Simulation summary

We ran PBE0@PBE on ZrGe2SiO8 (No. 12) and found that its theoretical widest gap near the Fermi level is 5.183 eV and its theoretical gap between filled and empty levels is 5.183 eV.
When TiTa2AlC2 (P3m1) is calculated with GGA-PBEsol, the formation energy is -0.73 eV per atom.
We ran HSE06@PBE on GeHfCl6 (No. 166) and found that its theoretical band gap is 4.15 eV.
When Ir2ZnSi2 (No. 164) is calculated with LDA, the density of states within about 0.4 eV of the Fermi level is 0.308 states/eV per atom.
When a free-standing 2D crystal of γ-gallium(II) selenide (No. 160) (thickness 1 layer) is calculated with rev-vdW-DF2, the electron affinity is 4.12 eV. In experiments on GaSe (phase not stated), the electron affinity is 3.35 eV.
When LuZrPt3Au (No. 8) is calculated with GGA-PBE, the mean distance from Au to its 10 nearest neighbours is 2.921 Å and the mean distance from Pt to its 10 nearest neighbours is 2.932 Å.
We ran revPBE on hcp ruthenium metal and found that its density of states within about 0.4 eV of the Fermi level is 0.849 states/eV per atom.
When the (100) surface of CeO2 (I41/amd) (8.5 Å film) is calculated with HSE, the theoretical band gap is 3.50 eV. In the lab, bulk CeO2 (fluorite, Fm-3m) shows a band gap of 3.23 eV (diffuse reflectance).
We ran MACE-MPA-0+D3(BJ) (machine-learned potential) on Cd2P3I (No. 15) and found that its volume is 23.6 Å³ per atom. In experiments on Cd2P3I (Cc), the volume is 23.74 Å³/atom (diffraction).
We ran GGA-PBEsol on rock salt NaCl and found that its bulk modulus is 26 GPa. As measured, it has a bulk modulus of 24 GPa (rock salt).
We ran MACE-MPA-0 (machine-learned potential) on thorium orthosilicate (No. 141) and found that its volume is 13.8 Å³ per atom. Experimentally, ThSiO4 (I41/amd) has a volume of 13.39 Å³/atom (diffraction).
We ran GGA-PBE on Pb_{In} in Sc6In2CN (No. 225) (1 out of 8) and found that its lattice constant a is 9.023 Å, its mean distance from the doped site to its 12 nearest neighbours is 3.211 Å and its change in volume per atom is 0.084 %.
When a free-standing 2D crystal of BiSbSeTe2 (No. 12) (thickness 1 layer) is calculated with HSE, the theoretical band gap is 1.09 eV.
We ran LDA on a (1 1 0)-oriented HfW2CrN2 surface (No. 99) (slab thickness = 8.6 Å) (remark: doubtful) and found that its work function is 4.06 eV.
When Pb substituting for Al in Ti2CuAl (P4/mmm) (12.5% Pb) is calculated with GGA-PBEsol, the density of states within about 0.4 eV of the Fermi level is 1.002 states/eV per atom.
We ran GGA-PBEsol on a thin (11-20)-oriented layer of CoCu (about 7 Å thick, with ruthenium in place of the outermost cobalt) and found that its magnetic moment is 0.84 μB per atom.
When Sn2Ge2HfSi3O16 (No. 25) is calculated with GGA-PBEsol, the electron effective mass is 0.30 electron masses.
When Pb5S4Te (No. 166) is calculated with PET-OMat-S (machine-learned potential), the elastic constant C44 is 38.76 GPa, the Poisson's ratio (Hill average) is 0.273, the longitudinal speed of sound in a polycrystal is 3.276 km/s, the transverse speed of sound in a polycrystal is 1.830 km/s and the elastic Debye temperature is 198.3 K.
We ran rSCAN on In_{Sn} in a sheet of HfSnSe4 (with 25% indium) and found that its density of states within about 0.4 eV of the Fermi level is 0.298 states/eV per atom.
When CrMnTe2 (No. 160) is calculated with GGA-PBEsol, the magnetic moment is 2.25 μB per atom.
We ran r²SCAN on a (1 1 1)-oriented fcc zirconium surface (slab thickness = 10.3 Å) and found that its surface energy is 1.64 J/m². Experiment gives Zr (α (hcp), P63/mmc) a mean surface energy of 1.9 J/m².
We ran GGA-PBE on WSiC2 (No. 156) and found that its density of states within about 0.4 eV of the Fermi level is 0.294 states/eV per atom.
When Li3VS4 (No. 215) is calculated with BLYP, the electron effective mass is 2.54 electron masses.
When a neutral Ga vacancy in In5GaAs5Sb (P3m1) (48-atom cell) is calculated with GGA-PBEsol, the largest spin moment on one atom is 0.069 μB.
When LiNbO3-type lithium tantalate is calculated with HSE03, the theoretical band gap is 4.98 eV. Experimentally, it has a band gap of 4.7 eV.
When a (11-20)-oriented WC-type niobium mononitride surface (No. 187) (slab thickness = 7.3 Å) is calculated with SevenNet-0 (machine-learned potential), the surface energy is 2.15 J/m².
We ran r²SCAN on a (1 1 0)-oriented AgNiAl surface (No. 107) (slab thickness = 8.5 Å) (remark: doubtful: it includes the strain energy of another functional's geometry) and found that its surface energy is 1.40 J/m².
We ran revPBE on a (0 0 1)-oriented RuPtGeSi surface (No. 4) (slab thickness = 9.9 Å) and found that its work function is 4.10 eV.
We ran PET-OMat-S+D3(BJ) (machine-learned potential) on InSbY3Al3N8 (No. 6) and found that its elastic Debye temperature is 428.9 K.
When Na2TaNbO6 (No. 5) is calculated with GGA-PBEsol, the hole mass (harmonic mean over directions) is 2.463 m_e.
We ran GGA-PBE on a (11-20)-oriented Pb4S2SeTe surface (No. 160) (slab thickness = 8.8 Å) and found that its mean distance to the nearest neighbour is 2.833 Å, its distance between the film's outermost nuclei is 7.253 Å and its shortest distance between two atoms is 2.750 Å.
We ran GGA-PBEsol on a (11-20)-oriented MoRu surface (No. 187) (slab thickness = 5.5 Å) and found that its mean distance to the nearest neighbour is 2.570 Å, its distance between the film's outermost nuclei is 3.771 Å and its shortest distance between two atoms is 2.560 Å.